Computed values

| Crystal | Space group | System | experiment | Method | Remark | Highest phonon wavenumber at q = 0 (without LO–TO splitting) [1/cm] |
|---|---|---|---|---|---|---|
| AuAgBr2 | R3m, rhombohedral | - | - | MACE-MPA-0 (machine-learned potential) | without LO-TO splitting | 117 |
| Tl4C3 | R-3m | - | - | PET-OMat-S (machine-learned potential) | without LO-TO splitting | 406 |
| Ge3Si5 | Amm2, orthorhombic | -1% biaxial strain in the (100) plane | - | GFN1-xTB (tight binding) | without LO-TO splitting | 452 |
| ScInGa2O6 | P-3m1, trigonal | - | - | SevenNet-l3i5 (machine-learned potential) | without LO-TO splitting | 630 |
| wurtzite gallium arsenide | P63mc, hexagonal | at 2 GPa | GaAs (P63mc): highest zone-centre phonon = 267 cm⁻¹ (nanostructure, Raman scattering at room temperature) | SevenNet-l3i5 (machine-learned potential) | without LO-TO splitting | 227 |
| In3P2Sb | I-4m2, tetragonal | - | In3P2Sb (alloy, F-43m): highest zone-centre phonon = 295 cm⁻¹ (film, room-temperature Raman scattering) | MACE-MPA-0 (machine-learned potential) | without LO-TO splitting | 298 |
| rock-salt vanadium nitride | Fm-3m, cubic | - | - | LDA | without LO-TO splitting | 413 |
| Cd4S3Se | P3m1, trigonal | - | - | PET-OMAD-S (machine-learned potential) | without LO-TO splitting | 289 |
| Al4TeSe2S | R3m, rhombohedral | - | - | LDA | without LO-TO splitting | 462 |
| GeSi4C | P3m1, trigonal | - | - | GFN1-xTB (tight binding) | without LO-TO splitting | 659 |
| CsAuAgCl3 | Ama2 | - | - | PET-MAD-S 1.6 (machine-learned potential) | without LO-TO splitting | 319 |
| rock-salt strontium sulfide | - | - | zone-centre TO phonon = 194 cm⁻¹ (NaCl type) | PBEsol+D3(BJ) | without LO-TO splitting | 200 |
| Pt2GeSi | P4/mmm | - | - | MACE-MPA-0 (machine-learned potential) | without LO-TO splitting | 269 |
| matlockite-type BaFBr | P4/nmm | +2.4% uniaxial strain along [110], other dimensions held | - | GGA-PBEsol | without LO-TO splitting | 255 |
| Ge3Si | P63mc | - | - | GGA-PBE | without LO-TO splitting | 379 |
| CdI2-type hafnium diselenide | - | +1.5% biaxial strain in the (0001) plane | - | LDA | without LO-TO splitting | 212 |
| Ta3Ge5 | Pmmm | - | - | PET-OMat-S (machine-learned potential) | without LO-TO splitting | 260 |
| PNbS4 | I-4, tetragonal | - | - | r²SCAN | without LO-TO splitting | 442 |
| W2GeSi3 | Cmmm | - | - | SevenNet-0 (machine-learned potential) | without LO-TO splitting | 347 |
| ScInGaN3 | I4mm, tetragonal | - | - | SevenNet-l3i5 (machine-learned potential) | without LO-TO splitting | 602 |
| In2GaAlSb4 | P3m1, trigonal | - | - | PET-OMat-S (machine-learned potential) | without LO-TO splitting | 293 |
| Ge4WSiO8 | P2/m, monoclinic | - | - | PET-MAD-S 1.6 (machine-learned potential) | without LO-TO splitting | 759 |
| Ti3Ta3Al2C4 | P-3m1, trigonal | - | - | GGA-PBEsol | without LO-TO splitting | 674 |
| CaMgGe | F-43m, cubic | - | - | GGA-PBEsol | without LO-TO splitting | 226 |